Calculated properties

In the lab, unstrained Ba3Nb2O8 (R-3m) shows a volume of 17.29 Å³/atom (diffraction). PBE predicts that palmierite-type Ba3Nb2O8 (+1.5% uniaxial strain parallel to [1-100]) has a volume per atom of 18.0 Å3/atom.